Computed values

hexagonal GaRhZn2 (space group #194), (0001) slab, 11.9 Å film by GAM → density of states within about 0.2 eV of the Fermi energy 0.490 states/eV per atom
AlPSiS, neutral Si vacancy in a sheet, 48-atom cell by HSE12s (remark: doubtful) → ionization potential (IP) 6.32 eV
MgC2O4 (space group P21/c), neutral Cu interstitial, 28-atom cell, from the pure elements by MACE-MPA-0 (machine-learned potential) → E_form 2.94 eV
trigonal CrF6Mg (space group #149), (11-20) slab, 9.6 Å film by DFT (PBEsol) → density of states within about 0.2 eV of the Fermi energy 0.701 states/eV per atom, spin polarisation near the Fermi level 96.76 %, maximum spin magnetic moment on a single atom 1.816 μ_B
Ba2PrSbO6 (space group R-3) by HISS (remark: doubtful) → theoretical largest energy gap near the Fermi level 4.841 eV, theoretical energy of the lowest unoccupied state relative to the highest occupied state 4.841 eV
monoclinic AlNb2TaV2 (space group #12) by DFT (PBEsol) → formation energy -0.06 eV atom⁻¹
Cl6GeScTl, slab cut parallel to the (11-20) plane, about 10 Å thick (on the ordered crystal's own axes) by N12-SX → E_vac − E_CBM 2.96 eV
triclinic Al2Ga6P7Sb (space group #1), magnesium atom occupying an aluminum lattice site (next to 2 P and 2 Sb), 1 in 4 by HSE06 hybrid DFT (remark: doubtful) → theoretical largest energy gap near the Fermi level 0.526 eV
orthorhombic AgInSe3Sn (space group #63), (010) slab, 13.4 Å film by HISS → E_vac − E_CBM 3.69 eV
monoclinic Ag2F4O2Ru (space group #12) by rev-vdW-DF2 → formation energy -1.21 eV atom⁻¹
cubic AgBiIn (space group #216) by PET-OMAD-S (machine-learned potential) → formation energy 0.02 eV atom⁻¹
trigonal PtSe2Te2Zr (space group #156), neutral zirconium vacancy (next to 3 Se and 3 Te), 36-atom cell by N12 → density of states within about 0.4 eV of the Fermi energy 0.353 states/eV per atom
trigonal Bi2Li3Nd (space group #164), (10-10) slab, 8.1 Å film by PBEsol+SOC (remark: doubtful) → density of states within about 0.2 eV of the Fermi energy 0.914 states/eV per atom
monoclinic Cu4SnZn8 (space group #12), neutral copper-on-zinc antisite defect (10-fold site), 26-atom cell by r2SCAN meta-GGA → density of states within about 0.4 eV of the Fermi energy 0.284 states/eV per atom
tetragonal BaGe2Mn2 (space group #139), cesium atom occupying a barium lattice site, 1 in 5 by AM05 (remark: doubtful: it includes the strain energy of another functional's geometry) → substitution energy E_sub 2.17 eV
Rh6CoPt2, (100) film, about 11 Å thick (on the ordered crystal's own axes), with Ru for the outermost Rh by HSE06 hybrid DFT → density of states within about 0.2 eV of the Fermi energy 0.572 states/eV per atom, spin polarisation near the Fermi level -5.18 %, maximum spin magnetic moment on a single atom 2.483 μ_B
tetragonal AsCaFRh (space group #129), neutral arsenic vacancy, 32-atom cell, from the pure elements by SG4 (remark: doubtful: it includes the strain energy of another functional's geometry) → E_form 1.84 eV
orthorhombic calcium metagermanate perovskite, (100) slab, 8.0 Å film by vdW-DF3-opt2 → ionization potential (IP) 6.49 eV
tetragonal HfMnRhTi (space group #99), (110) slab, 6.5 Å film by r2SCAN meta-GGA (remark: doubtful) → magnetic moment 0.44 μ_B/atom
orthorhombic B3Si (space group #74), manganese atom occupying a silicon lattice site (site 1 of 2), 1 in 16 by r2SCAN meta-GGA → total spin magnetic moment of the cell 3 μ_B, maximum spin magnetic moment on a single atom 3.259 μ_B
monoclinic NbO6SnTa (space group #5) by DFT (PBEsol) → mean atomic volume 12.9 Å3/atom
cubic PdV2 (space group #227), neutral palladium vacancy, 24-atom cell by r2SCAN meta-GGA → average outward relaxation of the first-neighbor shell around the defect -0.014 Å, largest host-atom relaxation distance 0.033 Å
tetragonal BLaPtRh2 (space group #123), neutral platinum vacancy, 30-atom cell by r2SCAN+SOC → density of states within about 0.4 eV of the Fermi energy 0.228 states/eV per atom
orthorhombic Al4Au3IrLa2 (space group #21) by r2SCAN meta-GGA → density of states within about 0.4 eV of the Fermi energy 0.530 states/eV per atom
orthorhombic Cu13Pd3 (space group #38), neutral copper-on-palladium antisite defect (next to 11 Cu and 1 Pd), 32-atom cell, Pd-rich by PET-OMAD-S (machine-learned potential) → E_form 0.43 eV
Ca2HfPt7P3 (space group F222), Pd substituting for Pt (site 2 of 4), 1 in 14 by TM (remark: doubtful: it includes the strain energy of another functional's geometry) → substitution energy E_sub 0.22 eV
B-type yttrium sesquioxide, germanium atom occupying an oxygen lattice site (site 3 of 5), 1 in 27 by HSE06 hybrid DFT → lattice constant a 14.19 Å, lattice constant b 3.480 Å, unit-cell parameter c 8.678 Å, atomic volume change ΔΩ/Ω0 3.225 %
orthorhombic zinc diphosphide (space group #33), (100) slab, 13.8 Å film by HSE06 hybrid DFT → theoretical lowest direct bandgap 2.403 eV; vs experimental value: bulk ZnP2 (P43212): smallest direct gap 2.46 eV (at an unstated temperature)
Ti3NbMoAl3 (space group P4mm), Ge substituting for Al (next to 4 Al, 4 Nb and 4 Ti), 1 in 12 by optB88-vdW → density of states within about 0.4 eV of the Fermi energy 0.938 states/eV per atom
tetragonal Cs3H5Mn (space group #140), neutral native hydrogen interstitial, 36-atom cell by r2SCAN+rVV10 → theoretical largest energy gap near the Fermi level 2.101 eV, theoretical energy of the lowest unoccupied state relative to the highest occupied state 2.101 eV
chalcopyrite zinc germanium diphosphide by DFT (PBEsol) → C44 66.07 GPa, ν (Hill average) 0.245, polycrystalline longitudinal elastic wave velocity vl 6.000 km/s, polycrystalline transverse sound velocity 3.489 km/s, Debye temperature from elastic wave velocities 426.8 K; vs experimental value: Debye temperature 428 K (tetragonal, single crystal)
trigonal NiPd2Sb6 (space group #162), (10-10) slab, 5.7 Å film by HSE06 hybrid DFT → E_vac − EF 4.47 eV